Simulation summary

crystal  symmetry  case  functional  volume [Å³ per atom]  experimental value
Nb3Si  I-4  -  PBE  17.1  Nb3Si (Pm-3m): volume 18.79 Å³/atom (diffraction)
Sr2MoTiO6  P4/mmm  -  LDA  11.8  -
rhombohedral AlB2N3  R32  -  r²SCAN+rVV10  9.9  -
tetragonal Al4Sr  I4/mmm  +3% uniaxial strain along [001]  PBE  22.7  -